crystal  symmetry  expt.  functional  result
Ra2CoMoO6  Fm-3m  -  hybrid DFT (HSE06)  theoretical minimum direct band gap 3.03 eV; theoretical band gap with SOC 3.02 eV
Cs3UF7  Cm  -  r²SCAN+U  theoretical minimum direct band gap 2.10 eV; theoretical band gap with SOC 1.81 eV
CrPS  P2_13  -  hybrid DFT (HSE06)  theoretical minimum direct band gap 2.41 eV
C22H20N4O6  P-1  -  hybrid DFT (HSE06)  theoretical minimum direct band gap 3.42 eV; theoretical band gap with SOC 3.30 eV
Mg5Se4S  Immm  -  GW (G0W0 from r²SCAN)  theoretical minimum direct band gap 3.64 eV; quasiparticle residue at the top of the valence band 0.80; quasiparticle residue at the bottom of the conduction band 0.82; theoretical band gap with SOC 3.54 eV; theoretical Eg^dir (with SOC) 3.60 eV
HgGa2Se3S  P1  -  hybrid DFT (HSE06)  theoretical minimum direct band gap 2.05 eV; theoretical band gap with SOC 1.95 eV; theoretical Eg^dir (with SOC) 1.95 eV
FrPaCl6  R-3m  -  hybrid DFT (HSE06)  theoretical minimum direct band gap 4.18 eV; theoretical band gap with SOC 3.99 eV; theoretical Eg^dir (with SOC) 3.99 eV
Sc2SiO4(CO3)  P-1  -  hybrid DFT (HSE06)  theoretical minimum direct band gap 5.96 eV; theoretical band gap with SOC 5.81 eV
Ag2MoO4  Fd-3m  optical gap = 3.38 eV (the highest of five samples, the lowest being 3.30 eV, at an unstated temperature, by diffuse reflectance, on a powder)  hybrid DFT (HSE06)  theoretical minimum direct band gap 3.60 eV; theoretical band gap with SOC 3.52 eV
BaZn3V2O8(OH)2  R-3m  -  hybrid DFT (HSE06)  theoretical minimum direct band gap 4.84 eV; theoretical band gap with SOC 4.65 eV
SrPuCl6  R-3  -  r²SCAN+rVV10  theoretical minimum direct band gap 1.24 eV; theoretical band gap with SOC 1.25 eV
SrCoZr2N4  Cmcm  -  hybrid DFT (HSE06)  theoretical minimum direct band gap 1.23 eV
Na2CdSiO4  I-4  -  hybrid DFT (HSE06)  theoretical minimum direct band gap 4.61 eV; theoretical band gap with SOC 4.10 eV
CaIn2F8  C2/m  -  GW (G0W0 from r²SCAN)  theoretical minimum direct band gap 9.03 eV; quasiparticle residue at the top of the valence band 0.79; quasiparticle residue at the bottom of the conduction band 0.88; theoretical band gap with SOC 9.02 eV; theoretical Eg^dir (with SOC) 9.02 eV
C13H10Cl2N2O  P-1  -  hybrid DFT (HSE06)  theoretical minimum direct band gap 3.49 eV; theoretical band gap with SOC 3.46 eV
CoGa2S4  I-42m  -  DFT (r2SCAN)  theoretical minimum direct band gap 1.50 eV